Computed values

Task: estimate the HSE06 hybrid DFT result for Bi2CdSr2 (Cmc21, no. 36) (in the Sr2MgBi2 lattice).
Answer: calculated band-gap energy 0.48 eV

Q: What does PBEsol+DMFT give for Ni3Rh5 (P4/mmm, no. 123)?
A: The long-time d-shell moment in the paramagnet (maximum over sites) is 0.206 Bohr magnetons, the largest instantaneous d-shell magnetic moment is 1.301 Bohr magnetons and the quasiparticle mass enhancement factor m*/mb is 1.458.

Q: What does PET-MAD-S 1.6 (machine-learned potential) give for Al3Ga2P8Sc3 (Cmm2, no. 35) ((001) in-plane biaxial strain of +1.6%)?
A: The strain-induced change in total energy is 3.156 meV/atom and the direction-averaged in-plane stress σip (positive for tension) is 1.388 GPa.

In experiments on Nb2O7Sr2 (Cmc21), the refractive index is 2.06 (at 589 nm, least principal value).
Q: What does DFT (PBEsol) give for Nb2O7Sr2 (C2/m, no. 12)?
A: The frequency of the lowest Γ-point optical mode (negative values denote imaginary frequencies) is 84.76 cm^-1, the orientationally averaged electronic relative permittivity εr,∞ is 3.465 and the static refractive index n(0) averaged over directions is 1.861.

Q: What does PET-OMat-S+D3(BJ) (machine-learned potential) give for ordered In0.4Ga0.6As0.6Sb0.4 (R3m, no. 160) (+1.5% [0001] uniaxial strain)?
A: The strain-induced change in total energy is 1.760 meV/atom and the uniaxial stress (tension positive) is 1.344 GPa.

Q: What does DFT (PBEsol) give for ZrCo2Si2 (I4/mmm)?
A: The average volume per atom is 13.1 Å3/atom.

Task: estimate the r2SCAN meta-GGA result for Ag3PSe4 (Pmn21, no. 31) ((001) in-plane biaxial strain of -3%).
Answer: average volume per atom 23.7 Å3/atom

Measurements on O3Sb2 (Pccn) find an optical gap of 3.32 eV (taking the transition as direct, at an unstated temperature, by diffuse reflectance, on a powder).
Q: What does r2SCAN+D3(BJ) give for O3Sb2 (P21/m, no. 11)?
A: The calculated smallest valence-to-conduction band gap at the same k-point is 3.322 eV.

Q: What does DFT (PBEsol) give for Co4Ni3Pt (P3m1, no. 156)?
A: The bulk modulus B is 239 GPa.

Q: What does DFT (PBEsol) give for ordered GaP0.4As0.2Sb0.4 (I-4m2, no. 119)?
A: The average volume per atom is 23.8 Å3/atom.

Q: What does HSE06 hybrid DFT give for pyrite-type GeN2 ((001) in-plane biaxial strain of -0.5%)?
A: The calculated band-gap energy is 3.94 eV.

Task: estimate the DFT (PBEsol) result for ReTe2 (P-6m2, no. 187) (in the WTe2 lattice) (remark: doubtful).
Answer: maximum atom-resolved spin moment 0.391 Bohr magnetons

Q: What does GLLB-SC give for AsITe (P21/m, no. 11) ((100) in-plane biaxial strain of -1.2%)?
A: The me* is 0.28 mₑ.

Q: What does HSEsol give for GaGe2Ru3 (P63/mmc, no. 194)?
A: The calculated band-gap energy is 0.00 eV.

Task: estimate the PET-OMat-S (machine-learned potential) result for Co6Fe5Ga (Cmmm, no. 65) (+1.5% shear deformation between [001] and [010]).
Answer: strain-induced change in total energy 1.055 meV/atom and shear component of the stress tensor 1.942 GPa

Q: What does TM give for AlAu2Y (Fm-3m, no. 225) (remark: doubtful)?
A: The Fermi-surface average of vF is 7.887 10⁵ m/s.

Task: estimate the DFT (PBEsol) result for ordered ZrAuAl0.25Ga0.75 (P-43m, no. 215) (+1% [001] uniaxial strain).
Answer: median optical transition energy E_med 2.396 eV, strain-induced change in total energy 0.664 meV/atom and uniaxial stress (tension positive) 1.072 GPa

Task: estimate the SevenNet-0 (machine-learned potential) result for Au4CaMg (F-43m, no. 216).
Answer: formation enthalpy -0.51 eV atom⁻¹

Task: estimate the r2SCAN meta-GGA result for AgAuHf (I4mm, no. 107).
Answer: density ρ 14.60 g cm⁻³, average nearest-neighbor distance ⟨dNN⟩ 2.878 angstrom, lattice parameter a 3.535 angstrom, c lattice constant 8.799 angstrom and ⟨dNN⟩ (Hf site, 10-fold coordination) 2.910 angstrom

Task: estimate the r2SCAN meta-GGA result for Cs2S4SrZn2 (C2/m, no. 12) (remark: without LO-TO splitting).
Answer: highest phonon wavenumber at q = 0 (without LO–TO splitting) 321 cm^-1

Task: estimate the r2SCAN meta-GGA result for ordered Fe2NiIn0.5Ga0.5 (P-4m2, no. 115).
Answer: magnetic moment 1.37 μB per atom

Q: What does OFR2 give for K4In4Po3Te (Cm)?
A: The calculated band-gap energy is 0.00 eV.

Task: estimate the rVV10 result for C16H4F6P2O2 (P-1).
Answer: me* 3.28 mₑ

Q: What does HSE06 hybrid DFT give for Al2SSeTe (Cm, no. 8) (in the Ga2SSeTe lattice)?
A: The average nearest-neighbor distance ⟨dNN⟩ is 2.365 angstrom and the ⟨dNN⟩ (Al site, 4-fold coordination) is 2.441 angstrom.